Calculated properties

Compound, Space group, System, Method, Result, experimental value
Ge3Si4C3, R3m, "+4.5% uniaxial strain along [11-20], other dimensions held", r²SCAN, mean distance to the nearest neighbour 1.997 Å; shortest distance from Si to its first shell of neighbours 1.893 Å; longest distance from Si to its first shell of neighbours 2.418 Å, -
Ba2MnS3, Pnma, on the lattice of Ba2ZnS3, r2SCAN+rVV10, hole mass (harmonic mean over directions) 0.796 m_e; largest spin moment on one atom 4.060 μB, "unstrained Ba2MnS3 (orthorhombic Pnma): ordered moment 3.38 μB (single crystal, for Mn, 4 K, single-crystal neutron diffraction)"
CaCoNiGe2, I-4m2, -1% biaxial strain in the (001) plane, PBEsol+SOC, net magnetic moment 0.12 μB/atom, -
LiScNiSi, F-43m, -, LDA, mean electron effective mass 0.97 m_e, -